Simulation summary

orthorhombic calcium ferrate(IV) was studied in DFT (r2SCAN) (remark: the magnetic order is undecided), where its net moment equals 0.0 μB/atom.
Within DFT (r2SCAN), Al3Ge (Pmma, #51) is found to have a net moment of 0.0 μB/atom.
Within DFT (r2SCAN), ThHfSnO6 (Pna21) is found to have a net moment of 0.0 μB/atom.
Ga2IrNb3O12 (P21/c, #14) was studied in DFT (r2SCAN), where its net moment equals 0.0 μB/atom.
Hg4Sn3 (R-3m, #166) was studied in DFT (r2SCAN), where its net moment equals 0.0 μB/atom.
Within SCAN, Sc3Ru4Sn (Im-3m, #229) is found to have a net moment of 0.0 μB/atom.
Sr2MgH2O2 (I4/mmm) was studied in hybrid DFT (HSE06), where its net moment equals 0.0 μB/atom.
Within DFT (r2SCAN), Mg2HfZr3N6 (C2/m, #12) is found to have a net moment of 0.0 μB/atom.
Within rev-vdW-DF2, Ba2O (P4/nmm, #129) is found to have a net moment of 0.0 μB/atom.
Within r2SCAN+rVV10, Ti2GeO6 (I41/amd, #141) is found to have a net moment of 0.0 μB/atom.
Within DFT (r2SCAN), ZnHf2Zr3Ta2O16 (P1, #1) is found to have a net moment of 0.0 μB/atom.
Within HSE06+D3, Si2As (R-3, #148) is found to have a net moment of 0.0 μB/atom.
Within r2SCAN+rVV10, Bi3InTe4 (Pm) is found to have a net moment of 0.0 μB/atom.
LiLa2O3 (Immm) was studied in DFT (r2SCAN) (remark: the magnetic order is undecided), where its net moment equals 0.1 μB/atom.
Within r2SCAN+rVV10, RbAgSe2 (P4/mbm, #127) is found to have a net moment of 0.0 μB/atom.
VBO4 (I-4, #82) was studied in DFT (r2SCAN), where its net moment equals 0.0 μB/atom.
LiInSeS (R3m, #160) was studied in r2SCAN+rVV10, where its net moment equals 0.0 μB/atom.
(CF4)(NOF3) (P1, #1) was studied in r2SCAN+rVV10, where its net moment equals 0.0 μB/atom.
ZrMnCo4Zn2 (R-3m, #166) was studied in DFT (r2SCAN), where its net moment equals 0.0 μB/atom.
TmZr6N8 (Fm-3m) was studied in DFT (r2SCAN) (remark: 4f moments left out), where its net moment equals 0.0 μB/atom.
Ag2GaBSe4 (I-4, #82) was studied in DFT (r2SCAN), where its net moment equals 0.0 μB/atom.
hexagonal Fe3Sn was studied in DFT (r2SCAN), where its net moment equals 2.0 μB/atom. As measured, it has a net moment of 1.7 μB/atom (at 2 K, by SQUID magnetometry, on a single crystal).
Ca2Hf3O8 (C2/m, #12) was studied in PBE0, where its net moment equals 0.0 μB/atom.
LiCa2NiH6 (Fm-3m) was studied in DFT (r2SCAN), where its net moment equals 0.0 μB/atom.